Simulation summary

double perovskite La2NiO6Ru / DFT (r2SCAN) / volume per atom 12.3 Å^3/atom; vs experiment: volume 12.25 Å³/atom (diffraction)
GeIn2S (I-42d, #122) / DFT (r2SCAN) / volume per atom 27.8 Å^3/atom
Y4Si3 (I-43d) / DFT-LDA / volume per atom 22.7 Å^3/atom
Ca8Mo15O32Sb (C2, #5) / r2SCAN+U / volume per atom 13.8 Å^3/atom